Comparing methods with experiment: static dielectric constant

### triclinic Ag2Mo2O7
| source | value | notes |
|---|---|---|
| r2SCAN | 16.7 | calculated |
| r2SCANh | 15.7 | calculated |
| HSEsol | 16.4 | calculated |
| LDA | 19.1 | calculated |
| r2SCAN+D4 | 16 | calculated |
| revPBE+D3 | 18.8 | calculated |
| PBE+D3 | 19.3 | calculated |
| PBEsol | 21.1 | calculated |
| expt. | 13.3 | ceramic, microwave frequency, sintered at 460 °C |

### α-AlF3
| source | value | notes |
|---|---|---|
| PBE | 4.978 | calculated |
| r2SCAN+rVV10 | 4.8 | calculated |
| r2SCAN | 4.76 | calculated |
| PBEsol | 4.834 | calculated |
| r2SCAN+D3(BJ)-ATM | 4.767 | calculated |
| expt. | 6 | - |

### Li3VO4 (Pmn21)
| source | value | notes |
|---|---|---|
| PBE | 6.975 | calculated |
| r2SCAN | 6.508 | calculated |
| PBEsol | 6.6 | calculated |
| expt. | 6.65 | powder, microwave dielectric measurement |

### senarmontite (Sb2O3)
| source | value | notes |
|---|---|---|
| r2SCAN+rVV10 | 10 | calculated |
| r2SCANh | 7.8 | calculated |
| expt. | 12.8 | senarmontite, at 1.75-2 MHz |

### bazirite (BaZrSi3O9)
| source | value | notes |
|---|---|---|
| r2SCAN | 8.89 | calculated |
| expt. | 7.68 | polycrystal, microwave resonance |

### spinel Na2WO4
| source | value | notes |
|---|---|---|
| LDA | 5.66 | calculated |
| HSE06 | 6.1 | calculated |
| PBE | 6.42 | calculated |
| r2SCAN | 5.64 | calculated |
| revPBE+D3 | 5.8 | calculated |
| BLYP | 6.63 | calculated |
| PBE0 | 6.09 | calculated |
| PBEsol | 6.089 | calculated |
| expt. | 5.8 | ceramic, microwave frequency, cold sintered, >92% dense |
| expt. | 5.7 | ceramic, microwave frequency, cold sintered, optimized sintering and heat treatment |
| expt. | 5.6 | ceramic, microwave frequency |

### Dy2O3 (Ia-3)
| source | value | notes |
|---|---|---|
| PBE0 | 12.6 | calculated |
| r2SCAN | 12.8 | calculated |
| expt. | 11 | bixbyite, approximate value |
| expt. | 12.1 | polycrystal, 298 K |
| expt. | 11.1 | cubic, Mn2O3 type |
| expt. | 14 | - |

### LaYbO3 (Pnma)
| source | value | notes |
|---|---|---|
| r2SCAN and HSE06 | 29.6 | calculated |
| expt. | 26 | polycrystal, 97% dense, 295 K, microwave |

### BaGa2Ge2O8 (P21/c)
| source | value | notes |
|---|---|---|
| r2SCANh | 7.02 | calculated |
| PBE0 | 7.23 | calculated |
| PBE | 8.07 | calculated |
| r2SCAN | 7.23 | calculated |
| HSE06 | 7.27 | calculated |
| PBEsol | 7.85 | calculated |
| HSEsol | 7.1 | calculated |
| LDA | 7.57 | calculated |
| expt. | 7 | P21/a, ceramic, at ~13 GHz, 98% dense |

### eulytine (Bi4Si3O12)
| source | value | notes |
|---|---|---|
| PBE0 | 14.5 | calculated |
| LDA | 16.1 | calculated |
| HSE06 | 14.5 | calculated |
| B3LYP | 14.4 | calculated |
| PBE | 16.5 | calculated |
| r2SCAN+D3 | 15.7 | calculated |
| r2SCAN | 15.6 | calculated |
| HSE06+D3 | 15.2 | calculated |
| expt. | 13.7 | single crystal, dielectric measurement versus frequency |

### NdScO3 (Pnma)
| source | value | notes |
|---|---|---|
| PBEsol | 24.9 | calculated |
| HSE06 | 23.3 | calculated |
| PBE0 | 23.1 | calculated |
| PBE+D3 | 25.5 | calculated |
| r2SCAN | 23.9 | calculated |
| LDA | 23.5 | calculated |
| revPBE | 29.7 | calculated |
| PBE | 27.5 | calculated |
| expt. | 27 | polycrystal, 298 K |

### rock-salt EuO
| source | value | notes |
|---|---|---|
| HSE06 | 47.7 | calculated |
| expt. | 23.9 | cubic, bulk value |
| expt. | 24 | - |